DFT results

GaAlSeS [P-3m1, no. 164], neutral Ga vacancy, calculated in a cell of 32 atoms by r2SCAN+D3(BJ) (remark: doubtful: the moment doesn't fit the electron count, so bands are partly filled on this k-mesh) → calculated largest eigenvalue gap in the neighborhood of the Fermi level 1.303 eV, calculated energy gap between occupied and unoccupied states 0.000 eV
Cd3Zn2S4Te [C2] by r2SCAN meta-GGA → calculated largest eigenvalue gap in the neighborhood of the Fermi level 0.816 eV, calculated energy gap between occupied and unoccupied states 0.816 eV
LiFePO4 [Cmcm], neutral P-on-Li antisite, 28-atom cell by r2SCAN+rVV10 → calculated largest eigenvalue gap in the neighborhood of the Fermi level 0.271 eV, calculated energy gap between occupied and unoccupied states 0.195 eV
Ge11Si5 [R3m, no. 160] by GFN1-xTB (tight binding) → calculated largest eigenvalue gap in the neighborhood of the Fermi level 0.228 eV, calculated energy gap between occupied and unoccupied states 0.228 eV
NaGeCl3 [R3c, no. 161] by LAK → calculated largest eigenvalue gap in the neighborhood of the Fermi level 4.079 eV, calculated energy gap between occupied and unoccupied states 4.079 eV
wurtzite-stannite Cu2CdSiS4 by r2SCAN0 → calculated largest eigenvalue gap in the neighborhood of the Fermi level 3.340 eV, calculated energy gap between occupied and unoccupied states 3.340 eV [experiment: optical gap 2.52 eV (at an unstated temperature, by diffuse reflectance spectroscopy)]
SnS2 [R-3m, no. 166] by HSE06 hybrid DFT → calculated largest eigenvalue gap in the neighborhood of the Fermi level 2.265 eV, calculated energy gap between occupied and unoccupied states 2.265 eV [experiment: SnS2 (berndtite, P-3m1): band gap 2.1 eV]
Mg5Zn3O8 [P3m1, no. 156] by mBEEF → calculated largest eigenvalue gap in the neighborhood of the Fermi level 2.641 eV, calculated energy gap between occupied and unoccupied states 2.641 eV
Ba3InSe4Br [Fmmm] by HSE06 hybrid DFT → calculated largest eigenvalue gap in the neighborhood of the Fermi level 3.188 eV, calculated energy gap between occupied and unoccupied states 3.188 eV
hexagonal Gd2O3 [P-3m1], Sc substituting for Gd, 1 in 12 by B3LYP → calculated largest eigenvalue gap in the neighborhood of the Fermi level 5.645 eV, calculated energy gap between occupied and unoccupied states 5.645 eV, M_tot per cell 77 μ_B, maximum local spin moment 6.839 μ_B [experiment: undoped Gd2O3 (Ia-3): band gap 5.3 eV (approximate)]
In4TeS3 [Pm, no. 6] by r2SCAN meta-GGA → calculated largest eigenvalue gap in the neighborhood of the Fermi level 1.381 eV, calculated energy gap between occupied and unoccupied states 1.381 eV
SrCaMgPSb [Cc, no. 9] by TASK → calculated largest eigenvalue gap in the neighborhood of the Fermi level 1.897 eV, calculated energy gap between occupied and unoccupied states 1.897 eV
NiAs-type BaO [P63/mmc, no. 194], Br on the O site, doped with 4.17% bromine by HSE06 hybrid DFT → calculated largest eigenvalue gap in the neighborhood of the Fermi level 3.788 eV, calculated energy gap between occupied and unoccupied states 0.000 eV [experiment: undoped BaO (rocksalt, Fm-3m): band gap 4.0 eV]
Sr2FeNbO6 [P21/c, no. 14], neutral Sr-on-Nb antisite, calculated in a cell of 40 atoms by HSE06 hybrid DFT (remark: not the ground state) → calculated largest eigenvalue gap in the neighborhood of the Fermi level 1.394 eV, calculated energy gap between occupied and unoccupied states 1.394 eV, M_tot per cell 17 μ_B [experiment: undoped Sr2FeNbO6 (cubic double perovskite, Fm-3m): band gap 2.06 eV]
Sc3In2GaN6 [P-3m1, no. 164], neutral O at an interstitial site, calculated in a cell of 36 atoms by GW (G₀W₀@PBE) → calculated largest eigenvalue gap in the neighborhood of the Fermi level 1.350 eV, calculated energy gap between occupied and unoccupied states 1.350 eV
Rb2AsP2 [Fmmm, no. 69] by MS1 → calculated largest eigenvalue gap in the neighborhood of the Fermi level 1.041 eV, calculated energy gap between occupied and unoccupied states 1.041 eV